Computed values

When monoclinic KO2Sb (space group C2/c, No. 15) is calculated with DFT (r2SCAN), the bulk modulus K is 32 GPa. We ran SevenNet-0 (machine-learned potential) on trigonal MgSe2Te2Zn3 (space group P3m1, No. 156) and found that its bulk modulus K is 45 GPa. When LaFe2Si2 (space group I4/mmm) is calculated with WC, the computed VBM–CBM gap is 0.00 eV. When P (Cmce) at ambient pressure is measured, the volume is 19.03 Å³/atom (293 K, diffraction). We ran rVV10 on rhombohedral P (space group R-3m, No. 166) (under 4 GPa pressure) and found that its mean atomic volume is 21.1 Å^3/atom. Experiment gives RbAuS2O8 (P-1) a volume of 14.54 Å³/atom (diffraction). When RbAuS2O8 (space group P-1) is calculated with hybrid DFT (HSE06), the mean atomic volume is 15.6 Å^3/atom. When monoclinic Ag2S3SeSiZn (space group Cm, No. 8) is calculated with hybrid DFT (HSE06), the mean Zn-site bond distance (CN = 4) is 2.413 Å. When alpha-MoTe2 (ε = -1.5% along [1-100], all other strain components zero) is calculated with DFT-LDA, the energy relative to the unstrained structure is 2.506 meV per atom and the stress along the uniaxial loading direction (positive for tension) is -2.216 GPa. When KSnFI2 (space group P21/m) is calculated with DD-RSH-CAM, the computed VBM–CBM gap is 3.83 eV. When cubic TiRhAs (titanium rhodium arsenide) (space group F-43m, No. 216) is calculated with DFT (r2SCAN), the low-frequency dielectric constant is 24.7. We ran r²SCAN+rVV10 on ScTiPd4Al2 (space group P4/mmm) and found that its enthalpy of formation is -0.89 eV/atom. When Ac2YTl3Te6 (space group C2/m) is calculated with DFT (r2SCAN), the enthalpy of formation is -1.32 eV/atom. Experiment gives unstrained GeSe (Pnma) a band gap of 1.0 eV (single crystal, optical absorption). When orthorhombic GeSe (+1% [010] uniaxial strain) is calculated with DFT-LDA, the computed VBM–CBM gap is 0.81 eV.